DFT results

Q: What does HSEsol give for GeSiN2O in P21, no. 4 (under biaxial strain of +2.25% in the (100) plane, other dimensions fixed)?
A: The calculated bandgap energy is 4.71 eV.

Task: estimate the SCAN result for CoAg in P4/mmm.
Answer: net magnetic moment μ 0.95 Bohr magnetons per atom

Q: What does LAK give for BaSrZr2O6 in P4/mmm (at 12 GPa)?
A: The calculated minimum vertical band gap is 4.351 eV.

Task: estimate the PBE+D3(BJ) result for ordered InSe0.25S0.75 in P-3m1, no. 164 (ordered P-3m1 structure with 0% unlike-atom pairs).
Answer: energy difference ΔE with respect to the P3m1 ordered configuration -0.290 meV/atom

Q: What does SevenNet-0 (machine-learned potential) give for CdTi2SnO6 in R3, no. 146?
A: The V/N is 13.0 Å³/atom.

Q: What does GGA-PBE give for ordered Sn0.5Ge0.5 in Pmma, no. 51 (sheared by +0.75% between the [100] and [010] axes)?
A: The mean distance to the closest neighbouring atom is 2.636 Å, the shortest center-to-vertex distance in the Sn coordination polyhedron is 2.692 Å and the maximum distance from Sn to its first-shell neighbors is 2.825 Å.

Q: What does GGA-PBEsol give for Mg5ZnO6 in P4/mmm, no. 123?
A: The c33 is 292.7 GPa and the c44 is 132.4 GPa.

Q: What does LDA give for cubic perovskite caesium calcium fluoride ((001)-plane biaxial strain: -2%)?
A: The elastic strain energy is 6.888 meV/atom and the mean in-plane normal stress in the tension-positive convention is -3.328 GPa.

Task: estimate the rev-vdW-DF2 result for TaPtTe4 in P2/m, no. 10.
Answer: DOS within ~0.2 eV of E_F 0.615 states/eV per atom

Task: estimate the PW91 result for Be2Os in P63/mmc, no. 194 (remark: doubtful: it includes the strain energy of another functional's geometry).
Answer: enthalpy of formation -0.25 eV/atom

Q: What does GGA-PBE give for GaAlO3 in R3c?
A: The electron effective mass is 0.32 m0.

Task: estimate the rigid-ion Morse (force field) result for hexagonal barium metatitanate.
Answer: V/N 13.3 Å³/atom
As measured, BaTiO3 (P63/mmc) has a volume of 13.21 Å³/atom (296 K, diffraction).

Task: estimate the AM05 result for ordered Cd0.5Hg0.5S in Cm, no. 8 (uniaxial strain ε = -1% along [100]).
Answer: electron effective mass 0.06 m0

Task: estimate the GGA-PBE result for PdNi5 in R32, no. 155 (collinear AFM, moments changing sign from one (10-10) plane to the next).
Answer: theoretical density 9.451 g/cc and mean distance to the closest neighbouring atom 2.507 Å

Q: What does GGA-PBEsol give for PtPdTe4 in P2/m, no. 10 ((001)-plane biaxial strain: -1%)?
A: The calculated bandgap energy is 0.00 eV.

Task: estimate the LAK result for NbSnTe4 in P3m1, no. 156.
Answer: DOS within ~0.2 eV of E_F 0.706 states/eV per atom

Task: estimate the GGA-PBE result for ScGe2SbTe5 in P3m1, no. 156 (remark: doubtful: it includes the strain energy of another functional's geometry).
Answer: enthalpy of formation -0.40 eV/atom

Q: What does GGA-PBEsol give for Ga2AlPAs2 in Cm, no. 8 ((001)-plane biaxial strain: -2%)?
A: The cell length a is 12.85 Å, the unit-cell edge length b is 3.876 Å, the unit-cell edge length c is 5.666 Å, the theoretical density is 4.505 g/cc, the mean distance to the closest neighbouring atom is 2.373 Å and the shortest center-to-vertex distance in the Ga coordination polyhedron is 2.349 Å.

Task: estimate the GGA-PBEsol result for HfSn3O8 in I-42m, no. 121 (remark: doubtful).
Answer: hole conductivity effective mass (directional harmonic mean) 2.165 m0

Q: What does GGA-PBEsol give for ordered Mg0.25Cd0.5Zn0.25O in Pm, no. 6?
A: The hole conductivity effective mass (directional harmonic mean) is 0.358 m0.

Q: What does SCAN give for TaWS4 in P-6m2, no. 187 (remark: doubtful: it includes the strain energy of another functional's geometry)?
A: The enthalpy of formation is -0.98 eV/atom.

Q: What does r²SCAN give for CdBe4S3Se2 in R3m?
A: The theoretical density is 3.820 g/cc, the mean distance to the closest neighbouring atom is 2.164 Å, the cell length a is 3.644 Å, the unit-cell edge length c is 45.64 Å and the mean bond length between the Be site and its 4 nearest neighbours is 2.197 Å.

Task: estimate the GLLB-SC result for Mg2Cd3Hg3Se8 in P222.
Answer: electron effective mass 0.10 m0

Task: estimate the GGA-PBE result for YAgO2 in P63/mmc, no. 194 (remark: without LO-TO splitting).
Answer: highest-frequency Γ mode without LO–TO splitting 621 1/cm

Q: What does RPBE give for Li2PdO2 in Immm, no. 71?
A: The calculated bandgap energy is 1.03 eV.

Q: What does rev-vdW-DF2 give for ordered HgS0.5Se0.5 in Amm2, no. 38 (with the lattice vectors of Pb2SSe) (remark: doubtful)?
A: The DOS within ~0.2 eV of E_F is 0.283 states/eV per atom.

Q: What does LDA give for AuSbS2 in P4mm, no. 99 (remark: doubtful)?
A: The DOS within ~0.2 eV of E_F is 0.257 states/eV per atom.

Task: estimate the MEAM (force field) result for Mn in Im-3m.
Answer: G_H 39.73 GPa, Young's modulus (Voigt–Reuss–Hill average) 108.7 GPa, c11 153.6 GPa, c12 128.0 GPa and c44 80.76 GPa
Experimentally, Mn (I-43m) has a shear modulus of 79.43 GPa. Experimentally, Mn (α, complex cubic, I-43m) has a Young's modulus of 200 GPa.

Q: What does GGA-PBE give for ordered GaSb0.5As0.25P0.25 in P-42m, no. 111?
A: The bulk elastic modulus is 54 GPa.

Q: What does GGA-PBEsol give for wurtzite indium mononitride (sheared by +3.6% between the [0001] and [1-100] axes)?
A: The elastic strain energy is 2.960 meV/atom and the shear stress is 1.713 GPa.

Task: estimate the LDA result for Ba3Y2O5F2 in I4/mmm, no. 139.
Answer: electron effective mass 0.45 m0

Task: estimate the AM05 result for L12-ordered Cu3Ag (under biaxial strain of +2% in the (001) plane, other dimensions fixed).
Answer: frequency of the lowest Γ-point optical mode (negative values denote imaginary frequencies) 118.0 1/cm